{"compound": "Ni2Zn2Ga", "space_group": "P-3m1", "method": "r2SCAN", "formation energy [eV/atom]": -0.23}
{"compound": "SiP", "space_group": "P42/m", "method": "r2SCAN", "theoretical least direct gap [eV]": 1.43, "observed": "SiP (Cmc21): band gap = 1.71 eV"}
{"compound": "Tl2PbVO4", "space_group": "P21/m", "method": "r2SCAN+U", "remark": "the magnetic order is undecided", "largest atomic moment [μB]": 0.75, "magnetisation [T]": 0.07, "lead of parallel spins over the best other order [meV per magnetic atom]": 0.0}
{"compound": "Mg2Pb", "space_group": "P42/mnm", "system": "(210) surface", "method": "r2SCAN", "remark": "perhaps lowered by a distortion", "surface energy [J/m2]": 0.28}
{"compound": "Li5Ni4GaTi2O12", "space_group": "C2", "method": "r2SCAN", "bulk modulus [GPa]": 153}
{"compound": "rock salt tin monophosphide", "system": "(3 1 1) facet", "method": "PBEsol", "surface energy [J/m2]": 0.70}
{"compound": "Sb2Te3 (antimony tritelluride)", "space_group": "Pnma", "method": "r2SCAN+rVV10", "density [g/cm³]": 6.18, "cohesive energy [eV/atom]": 2.72, "observed": "Sb2Te3 (R-3m): density = 6.5 g/cm³ (300 K), cohesive energy = 2.53 eV per atom (heats of formation)"}
{"compound": "D019 WCo3", "method": "r2SCAN", "largest atomic moment [μB]": 1.13, "magnetisation [T]": 0.00, "size of the spin polarisation at Fermi level [%]": 0.00, "lead of parallel spins over the best other order [meV per magnetic atom]": -24}
{"compound": "AsTe2", "space_group": "C2", "method": "r2SCAN+rVV10", "formation energy [eV/atom]": 0.04}
{"compound": "Gd3ScO6", "space_group": "Cmc21", "method": "r2SCAN, Reuss's bound at 300 K", "Reuss bulk modulus at 300 K by r2SCAN [GPa]": 135.2}
{"compound": "DySBr", "space_group": "Pmmn", "method": "r2SCAN+rVV10", "shear modulus [GPa]": 18, "Young's modulus [GPa]": 44}
{"compound": "TmCoH3", "space_group": "Cmcm", "method": "HSE06", "remark": "4f levels left out", "theoretical least direct gap [eV]": 0.96}
{"compound": "CuSi2N3", "space_group": "Cmc21", "method": "HSE06", "theoretical band gap [eV]": 3.46}
{"compound": "WSCl2", "space_group": "Cmcm", "method": "r2SCAN+U+rVV10", "density [g/cm³]": 4.91}
{"compound": "VCr2MnAl", "space_group": "R3m", "method": "r2SCAN", "shear modulus [GPa]": 118, "Young's modulus [GPa]": 259}
{"compound": "LiIn2S4", "space_group": "Fd-3m", "method": "r2SCAN", "formation energy [eV/atom]": -0.77}
{"compound": "wurtzite gallium antimonide", "space_group": "P63mc", "system": "temperature: 900, bands: hse06, carriers: electrons, doping: 19", "method": "strained cells' stresses (r2SCAN)", "longitudinal modulus, as AMSET was given it [GPa]": 99}
{"compound": "V2GeC MAX phase", "system": "wavelength: 1000, thickness: 10", "method": "r2SCAN", "least plasma energy over polarisations [eV]": 4.06, "ratio of the second-greatest to the greatest of the three principal plasma energies": 1, "reflectance at 1000 nm [%]": 69, "plasmonic quality −ε1/ε2 at 1000 nm": 0.30, "lightness L*": 76, "redness a*": 5}
{"compound": "TiVO3", "space_group": "R-3", "method": "r2SCAN, Reuss's bound at 300 K", "Reuss bulk modulus at 300 K by r2SCAN [GPa]": 195.8}
{"compound": "LaGdCuTiO6", "space_group": "P-1", "method": "r2SCAN+U, with HSE06's ε∞", "highest vibration at Γ, with the longitudinal shift [cm⁻¹]": 699, "largest principal refractive index": 2.24}
{"compound": "KHgAuSnTe4", "space_group": "C2", "method": "r2SCAN", "formation energy [eV/atom]": -0.44}
{"compound": "Re6OsPt", "space_group": "P-6m2", "method": "HSE06", "theoretical band gap [eV]": 0.00}
{"compound": "Ag9MgAl7Se16", "space_group": "P-43n", "method": "r2SCAN+rVV10", "theoretical band gap [eV]": 1.15}
{"compound": "Tl6Ti2O6S", "space_group": "C2/m", "method": "r2SCAN", "formation energy [eV/atom]": -1.73}
{"compound": "Li8InGa7Te16", "space_group": "P-4", "method": "r2SCAN+rVV10", "magnetic moment [μB/atom]": 0.00}
{"compound": "LiIr2SnGe2", "space_group": "P63/mmc", "method": "PBEsol", "shear modulus [GPa]": 63, "Young's modulus [GPa]": 166}
{"compound": "NaSn2As2", "space_group": "R-3m", "method": "vdW-DF3-opt2", "density [g/cm³]": 5.24, "energy above competing phases [meV/atom]": -25, "states at Fermi level [per eV per atom]": 0.34}
{"compound": "Ta3As2Se", "space_group": "P-62m", "method": "r2SCAN+rVV10", "shear modulus [GPa]": 113, "Young's modulus [GPa]": 281}
{"compound": "MgAlB4", "space_group": "P6/mmm", "system": "spin-orbit: if heavy", "method": "phonons alone in r2SCAN, at 300 K", "phonon-limited resistivity at 300 K in r2SCAN, with any correction for spin-orbit coupling [μΩ cm]": 3.75, "mean free path of electrons at 300 K in r2SCAN, with any correction for spin-orbit coupling [nm]": 45.4}
{"compound": "V4C3", "space_group": "Cmmm", "method": "PBEsol", "formation energy [eV/atom]": -0.57}
{"compound": "Rb3CuO2", "space_group": "P41212", "method": "r2SCAN+U", "shear modulus [GPa]": 10, "Young's modulus [GPa]": 28}
{"compound": "KNa3InGa3BiSb15", "space_group": "Pm", "method": "HSE06", "theoretical least direct gap [eV]": 0.67}